First-principles data

o-HfO2 in Pca21, sheared by +3.6% between the [100] and [010] axes
functional: DFT (PBEsol)
energy relative to the unstrained cell: 5.984 meV/atom
shear stress: 4.797 GPa

MgCd3O4 in P-43m
functional: MACE-MPA-0 (machine-learned potential)
lowest optical phonon at the zone centre (negative if imaginary): 77.59 cm⁻¹

ordered Sr0.25Ba0.75S in Cmmm
functional: MACE-MPA-0 (machine-learned potential)
shear modulus (Hill average): 26.80 GPa
Young's modulus (Hill average): 66.80 GPa
Poisson's ratio (Hill average): 0.246
longitudinal speed of sound in a polycrystal: 4.448 km/s
transverse speed of sound in a polycrystal: 2.580 km/s
elastic Debye temperature: 267.5 K

TiZr2Se3Te3 in P3m1
functional: r²SCAN+SOC
density of states within about 0.2 eV of the Fermi level: 0.275 states/eV per atom

BiAlBa2O6 in Fm-3m
functional: r²SCAN+rVV10
calculated band gap: 0.36 eV

SnGeSi in P3m1, +2% (0001) biaxial strain
functional: DFT (PBEsol)
remark: without LO-TO splitting
top optical phonon: 438 cm-1

ordered Ba0.25Sr0.75Si2 in R32
functional: DFT (PBEsol)
bulk modulus: 62 GPa

SrAuSb in P-6m2, -1.6% uniaxial strain along [11-20]
functional: HSE06 hybrid DFT
calculated band gap: 0.00 eV

Mg7Se3Te4 in R3m
functional: PET-MAD-S 1.6 (machine-learned potential)
volume: 30.4 Å³/atom

MgCd2Te3 in Cmc21, -1.5% uniaxial strain along [001]
functional: r²SCAN+D3(BJ)
volume: 33.9 Å³/atom

HfSn3O8 in C2/m, same cell size and shape as Sn3GeO8
functional: HSE03+SOC
calculated band gap: 4.43 eV

AlIrRuTa in Pmmm
functional: DFT (PBEsol)
lowest optical phonon at the zone centre (negative if imaginary): 87.45 cm⁻¹

BiCaO2I in Cmcm
functional: rSCAN
calculated band gap: 3.26 eV

Mg2NiO3 in Immm, -1% uniaxial strain along [100]
functional: r2SCAN meta-GGA
highest zone-centre vibration of the computed cell: 572.2 cm⁻¹
largest spin moment on one atom: 1.635 μB
energy relative to the unstrained cell: 0.924 meV/atom
uniaxial stress, positive in tension: -3.235 GPa

In3GaAsBi3 in R3m
functional: DFT-LDA
remark: without LO-TO splitting
top optical phonon: 203 cm-1

CdKSbCl6 in P312, -3% (0001) biaxial strain
functional: SevenNet-0+D3(BJ) (machine-learned potential)
energy relative to the unstrained cell: 5.270 meV/atom
mean in-plane stress, positive in tension: -0.884 GPa

RbSr2TaO5 in Immm
functional: DFT (PBEsol)
remark: doubtful: two programs disagree under PBEsol
hole mass (harmonic mean over directions): 2.558 m_e

CuScMg2 in F-43m, same cell size and shape as Mg2ScPd
functional: DFT (PBEsol)
electron-phonon coupling constant λ: 0.259
electrons' mean free path at 300 K: 7.932 nm

VTi2Ge2Si4 in C222
functional: optPBE-vdW
volume: 14.6 Å³/atom

CdTiTeO6 in P312
functional: DFT (PBEsol)
volume: 12.3 Å³/atom

Rh2CuAl in Fm-3m
functional: OFR2
calculated band gap: 0.00 eV

Al2GaN3 in P-3m1, under uniaxial strain of +2% in the [11-20] direction
functional: SCAN
calculated band gap: 3.18 eV
measured: Al2GaN3 (alloy, P63mc): band gap = 4.87 eV (film, optical transmittance and reflectance)

Sn2VNb5 in P-4m2
functional: DFT (PBEsol)
volume: 17.7 Å³/atom

SnPbSc2O6 in R3
functional: LAK
remark: doubtful: it includes the strain energy of another functional's geometry
energy of formation: -2.73 eV/atom